When 3R-NbS2 is calculated with vdW-DF3-opt2, the calculated band gap is 0.00 eV. When NbS2 (2H, P63/mmc) is measured, the band gap is 0 eV (a metal, no gap).
When Ra2Pt2Ag in Immm is calculated with PBEsol, the calculated band gap is 0.00 eV.
When Zr4O7(O2) in P1 is calculated with DD-r2SCANH with spin-orbit coupling, the calculated band gap is 5.72 eV.
When orthorhombic CaZrO3 is calculated with HSE06, the calculated band gap is 5.64 eV.
When MnInAlS4 in I-4 is calculated with HSE06, the calculated band gap is 3.28 eV.
When Mn2Ga2S5 in P-3m1 is calculated with r2SCAN+rVV10, the calculated band gap is 0.80 eV. When it is measured, the band gap is 1.58 eV (powder, diffuse reflectance).
We ran HSE06 on the lead hafnium selenide Pb2HfSe4 in Pbam and found that its calculated band gap is 1.51 eV.
When SiO(SeO3) in C2/m is calculated with HSE06, the calculated band gap is 5.70 eV.
When BaLaSbSe in P4/mmm is calculated with HSE06, the calculated band gap is 0.31 eV.
When Li6VSe4Br3 in R3 is calculated with HSE06, the calculated band gap is 2.60 eV.
We ran r2SCAN on YGeTaO6 in P312 and found that its calculated band gap is 4.00 eV.
We ran HSE06 on the calcium tantalum oxide CaTa2O6 in P-31m and found that its calculated band gap is 5.84 eV. Experimentally, CaTa2O6 (phase not stated) has a band gap of 4.0 eV.
We ran r2SCAN+U on the platinum titanium oxide Pt2TiO6 in Pmn21 and found that its calculated band gap is 0.96 eV.
We ran PBEsol on K2PdS2 in Immm and found that its calculated band gap is 1.04 eV.
When the barium cobalt nitride BaCoN in Pnma is calculated with r2SCAN, the calculated band gap is 0.00 eV.
When the rubidium bismuth niobium oxide Rb2BiNbO6 in Fm-3m is calculated with HSE06, the calculated band gap is 1.75 eV.
When Na2B4O7 in I41cd is calculated with DD-RSH-CAM, the calculated band gap is 10.54 eV.
When SrSi(BO3)2 in R-3 is calculated with G0W0 with spin-orbit coupling, the calculated band gap is 9.02 eV.
When the indium titanium nitride In2Ti5N4 in P-3m1 is calculated with r2SCAN, the calculated band gap is 0.00 eV.
We ran HSE06 on the titanium fluoride TiF2 in P63/mmc and found that its calculated band gap is 2.16 eV.
We ran HSE06 on rock-salt AgCl in Fm-3m and found that its calculated band gap is 2.41 eV. When it is measured, the band gap is 3.2 eV (rock-salt, 300 K, indirect).
When BaGeSi in Pmn21 is calculated with DD-RSH-CAM with spin-orbit coupling, the calculated band gap is 1.12 eV.
We ran HSE06 on the Na-Au-Bi compound Na2AuBi in Cmcm and found that its calculated band gap is 0.65 eV.
When the tungsten oxide WO2 in Pbcn is calculated with HSE06, the calculated band gap is 0.00 eV.
We ran HSE06 on HgCd3GeTe6 in Cc and found that its calculated band gap is 0.67 eV.
When Pb3Ce4Zr3O20 in Pmm2 is calculated with HSE06, the calculated band gap is 2.42 eV.
When the magnesium indium tin phosphide MgIn3SnP5 in P1 is calculated with DD-r2SCANH with spin-orbit coupling, the calculated band gap is 1.85 eV.
We ran DD-r2SCANH with spin-orbit coupling on the ruthenium osmium silicide RuOsSi4 in Cmce and found that its calculated band gap is 1.20 eV.
We ran HSE06 on ZnSe in P42/mnm and found that its calculated band gap is 2.61 eV. As measured, ZnSe (F-43m) has a band gap of 2.7 eV (p-type).
We ran r2SCAN on the osmium technetium nitride OsTc3N2 in P63/mmc and found that its calculated band gap is 0.00 eV.
When the rubidium vanadium chloride RbVCl6 in C2/c is calculated with DD-RSH-CAM with spin-orbit coupling, the calculated band gap is 2.84 eV.
We ran HSE06+D3 on the indium aluminum bismuth antimonide In3Al2BiSb4 in R3m and found that its calculated band gap is 0.78 eV.